{"formula": "Mn2As", "sg": "P4/nmm", "case": "+3% uniaxial strain along [100], other dimensions held", "xc": "PET-OMat-S (machine-learned potential)", "lowest zone-center optical phonon frequency (negative if imaginary) [1/cm]": 60.76}
{"formula": "NiCuSn4", "sg": "P4/mmm", "xc": "DFT (r2SCAN)", "lowest zone-center optical phonon frequency (negative if imaginary) [1/cm]": 64.27}
{"formula": "Ba2OBrI", "sg": "C2/m", "case": "on the lattice of Sr2OBrI", "xc": "DFT (r2SCAN)", "lowest zone-center optical phonon frequency (negative if imaginary) [1/cm]": 20.99, "mean clamped-ion dielectric constant": 3.440, "directionally averaged long-wavelength refractive index": 1.855}
{"formula": "Cu3SbS4", "sg": "P-43m", "xc": "DFT (PBEsol)", "lowest zone-center optical phonon frequency (negative if imaginary) [1/cm]": 73.60}
{"formula": "TaZnGaMg", "sg": "I-4m2", "xc": "hybrid DFT (HSE06)", "lowest zone-center optical phonon frequency (negative if imaginary) [1/cm]": 114.6}
{"formula": "HfTa3Ga2N2", "sg": "P3m1", "xc": "SevenNet-0 (machine-learned potential)", "remark": "doubtful: it relaxed to a cell whose proportions differ from the given one's by over 8%", "lowest zone-center optical phonon frequency (negative if imaginary) [1/cm]": 40.58}
{"formula": "TiRuAl", "sg": "P-62m", "xc": "MACE-MPA-0 (machine-learned potential)", "lowest zone-center optical phonon frequency (negative if imaginary) [1/cm]": 75.07}
{"formula": "Cr2Ir", "sg": "Cmcm", "xc": "PET-OMat-S (machine-learned potential)", "lowest zone-center optical phonon frequency (negative if imaginary) [1/cm]": 100.8}
{"formula": "TiNiCuAl", "sg": "P-6m2", "xc": "DFT (PBEsol)", "lowest zone-center optical phonon frequency (negative if imaginary) [1/cm]": 109.1, "phonon-limited basal-plane resistivity at room temperature [μΩ·cm]": 50.16, "phonon-induced electrical resistivity in the c direction at room temperature [μΩ·cm]": 121.2, "λ_e-ph": 0.483, "electronic mean free path ℓ at room temperature [nm]": 3.776}
{"formula": "MgGdCu2", "sg": "Fm-3m", "xc": "DFT (r2SCAN)", "lowest zone-center optical phonon frequency (negative if imaginary) [1/cm]": 83.26}
{"formula": "Sn2Se3Te", "sg": "P-6m2", "xc": "rVV10", "lowest zone-center optical phonon frequency (negative if imaginary) [1/cm]": -61.36}
{"formula": "Ta2MoW5", "sg": "P-4m2", "xc": "DFT (PBEsol)", "lowest zone-center optical phonon frequency (negative if imaginary) [1/cm]": 123.3, "phonon-limited basal-plane resistivity at room temperature [μΩ·cm]": 5.179, "phonon-induced electrical resistivity in the c direction at room temperature [μΩ·cm]": 4.977, "λ_e-ph": 0.224, "electronic mean free path ℓ at room temperature [nm]": 19.77}
{"formula": "WTi4", "sg": "C2/m", "xc": "HSE03", "lowest zone-center optical phonon frequency (negative if imaginary) [1/cm]": 107.2}
{"formula": "YSeI", "sg": "Pmmn", "xc": "HSE06+D3", "lowest zone-center optical phonon frequency (negative if imaginary) [1/cm]": 41.11}
{"formula": "Pb3MgGeTe5", "sg": "R3m", "xc": "DFT (r2SCAN)", "lowest zone-center optical phonon frequency (negative if imaginary) [1/cm]": -33.21}
{"formula": "Sr2NBr", "sg": "R3m", "xc": "DFT (r2SCAN)", "lowest zone-center optical phonon frequency (negative if imaginary) [1/cm]": 76.16, "κ_l,avg (300 K) [W m⁻¹ K⁻¹]": 3.682, "in-plane (⊥ c) lattice thermal conductivity at room temperature [W m⁻¹ K⁻¹]": 4.506, "κ_L,c(300 K) [W m⁻¹ K⁻¹]": 2.032, "isotropic average of the lattice thermal conductivity tensor at room temperature in the absence of isotopic disorder [W m⁻¹ K⁻¹]": 3.714}
{"formula": "In5P4As", "sg": "I-4m2", "xc": "DFT (PBEsol)", "lowest zone-center optical phonon frequency (negative if imaginary) [1/cm]": 46.33, "κ_l,avg (300 K) [W m⁻¹ K⁻¹]": 30.52, "in-plane (⊥ c) lattice thermal conductivity at room temperature [W m⁻¹ K⁻¹]": 33.79, "isotropic average of the lattice thermal conductivity tensor at room temperature in the absence of isotopic disorder [W m⁻¹ K⁻¹]": 30.63}
{"formula": "Bi2O2Se", "sg": "I4/mmm", "case": "+1% uniaxial strain along [001]", "xc": "DFT (PBEsol)", "lowest zone-center optical phonon frequency (negative if imaginary) [1/cm]": 53.35, "κ_l,avg (300 K) [W m⁻¹ K⁻¹]": 2.605, "κ_L,c(300 K) [W m⁻¹ K⁻¹]": 1.343, "isotropic average of the lattice thermal conductivity tensor at room temperature in the absence of isotopic disorder [W m⁻¹ K⁻¹]": 2.621, "lab value": "unstrained Bi2O2Se (I4/mmm): thermal conductivity 1 W/(m K) (polycrystal, 295 K, measured total); unstrained Bi2O2Se (I4/mmm): thermal conductivity 0.92 W/(m K) (single crystal, along c, 300 K, frequency-domain thermoreflectance)"}
{"formula": "In5As4Sb", "sg": "I-4m2", "xc": "GFN1-xTB (tight binding)", "lowest zone-center optical phonon frequency (negative if imaginary) [1/cm]": -27.44}
{"formula": "Ba4CaSe5", "sg": "R-3m", "xc": "DFT (r2SCAN)", "lowest zone-center optical phonon frequency (negative if imaginary) [1/cm]": 41.06, "mean clamped-ion dielectric constant": 4.867, "directionally averaged long-wavelength refractive index": 2.206, "refractive index difference n_e − n_o": 0.008}
{"formula": "MnRh2Ga", "sg": "Fm-3m", "xc": "MACE-MPA-0 (machine-learned potential)", "lowest zone-center optical phonon frequency (negative if imaginary) [1/cm]": 184.3}
{"formula": "TiB3N4", "sg": "Pm", "xc": "GFN1-xTB (tight binding)", "lowest zone-center optical phonon frequency (negative if imaginary) [1/cm]": 185.0}
{"formula": "In7Zn2", "sg": "P-31m", "case": "using the In7Pb2 cell parameters", "xc": "vdW-DF-C09", "lowest zone-center optical phonon frequency (negative if imaginary) [1/cm]": -36.03}
{"formula": "HfZrS2Te2", "sg": "P-3m1", "case": "+1.5% (0001) biaxial strain", "xc": "r²SCAN+rVV10", "lowest zone-center optical phonon frequency (negative if imaginary) [1/cm]": 24.93}
{"formula": "Mg2EuAs2", "sg": "P-3m1", "xc": "DFT (r2SCAN)", "lowest zone-center optical phonon frequency (negative if imaginary) [1/cm]": 99.53}
{"formula": "r-boron nitride", "sg": "R3m", "case": "-1% (0001) biaxial strain", "xc": "DFT (LDA)", "lowest zone-center optical phonon frequency (negative if imaginary) [1/cm]": 715.5}
{"formula": "CuIn2", "sg": "R-3m", "xc": "DFT (PBEsol)", "lowest zone-center optical phonon frequency (negative if imaginary) [1/cm]": 56.94}
{"formula": "K2PbHfTe4", "sg": "P2/m", "case": "at a pressure of 1.5 GPa", "xc": "hybrid DFT (HSE06)", "lowest zone-center optical phonon frequency (negative if imaginary) [1/cm]": 38.04}
{"formula": "TiPdZnAl", "sg": "F-43m", "xc": "SevenNet-l3i5 (machine-learned potential)", "lowest zone-center optical phonon frequency (negative if imaginary) [1/cm]": 111.8}
{"formula": "ZrSnPtS6", "sg": "P3m1", "case": "shear strain of +1.5% between the [1-100] and [0001] directions", "xc": "PET-OMAD-S+D3(BJ) (machine-learned potential)", "remark": "doubtful: it relaxed to a cell whose proportions differ from the given one's by over 8%", "lowest zone-center optical phonon frequency (negative if imaginary) [1/cm]": 36.25}
{"formula": "MgCdHg3S5", "sg": "R3m", "xc": "DFT (PBEsol)", "lowest zone-center optical phonon frequency (negative if imaginary) [1/cm]": 19.89}
{"formula": "K2GeBr4", "sg": "C2/m", "xc": "DFT (r2SCAN)", "lowest zone-center optical phonon frequency (negative if imaginary) [1/cm]": -71.62}